{"compound": "titanium orthosilicate", "space_group": "P63mc", "method": "AM05", "mean electron effective mass [electron masses]": 2.67}
{"compound": "In2GaAlS6", "space_group": "P-6m2", "system": "at 2 GPa", "method": "GGA-PBE", "mean electron effective mass [electron masses]": 0.12}
{"compound": "NaAgLi2H8N4", "space_group": "C2", "system": "+3.6% uniaxial strain along [001]", "method": "GGA-PBEsol", "lattice constant a [Å]": 7.900, "lattice constant c [Å]": 5.554, "density [g/cm³]": 2.226, "mean distance to the nearest neighbour [Å]": 1.308, "shortest distance from N to its first shell of neighbours [Å]": 1.031, "longest distance from N to its first shell of neighbours [Å]": 1.040}
{"compound": "Li8Se3O", "space_group": "Pm-3m", "method": "GGA-PBE", "volume [Å³ per atom]": 15.3}
{"compound": "Na4HgAs2", "space_group": "R-3m", "method": "PET-OMat-S (machine-learned potential)", "lowest optical phonon at the zone centre (negative if imaginary) [cm⁻¹]": 35.84}
{"compound": "As2SeTe2", "space_group": "C2/m", "method": "PBE+D4", "volume [Å³ per atom]": 26.0}
{"compound": "InGaAl2O6", "space_group": "Cm", "system": "uniaxial [001] strain of +1.5%, laterally clamped", "method": "HSE06@PBE", "computed band gap [eV]": 4.39}
{"compound": "2H-CuAlO2", "space_group": "P63/mmc", "system": "-3.6% biaxial strain in the (0001) plane", "method": "GGA-PBE", "volume [Å³ per atom]": 9.6, "observed": "unstrained CuAlO2 (P63/mmc): volume = 9.99 Å³/atom (diffraction)"}
{"compound": "HfSnO4", "space_group": "Cmmm", "method": "GW (G0W0 from PBE)", "computed band gap [eV]": 4.00}
{"compound": "lead sulphide", "space_group": "Cmcm", "method": "r²SCAN", "remark": "doubtful: it includes the strain energy of another functional's geometry", "formation energy [eV per atom]": -0.66, "observed": "PbS (Fm-3m): formation enthalpy = -100 kJ/mol (298 K)"}
{"compound": "Mg4GeSiO8", "space_group": "P3m1", "method": "MACE-MPA-0 (machine-learned potential)", "volume [Å³ per atom]": 11.1}
{"compound": "chalcopyrite ZnSiAs2", "space_group": "I-42d", "method": "GGA-PBEsol", "lattice constant a [Å]": 5.595, "lattice constant c [Å]": 10.93, "density [g/cm³]": 4.722, "mean distance to the nearest neighbour [Å]": 2.388, "observed": "a = 5.61, c = 10.88 Å (chalcopyrite, 298 K), density = 4.7 g/cm³ (chalcopyrite)"}
{"compound": "PtFe", "space_group": "Pm-3m", "system": "keeping the CoFe lattice", "method": "GGA-PBE", "largest spin moment on one atom [μB]": 2.463, "observed": "unstrained PtFe (CuAuI type, P4/mmm): ordered moment = 2.8 μB (for Fe, 300 K, atomically ordered)"}
{"compound": "B5NP2As2", "space_group": "R3m", "method": "GGA-PBEsol", "volume [Å³ per atom]": 11.3}
{"compound": "macedonite (lead titanium oxide)", "system": "ε_biax = +3% in the (001) plane", "method": "GGA-PBEsol", "remark": "doubtful", "mean in-plane stress, positive in tension [GPa]": 6.064}
{"compound": "PbSrTi2O6", "space_group": "P4/mmm", "method": "GW (G0W0 from PBE)", "computed band gap [eV]": 3.11, "observed": "Pb0.5Sr0.5TiO3 (alloy): optical gap = 3.55 eV (film)"}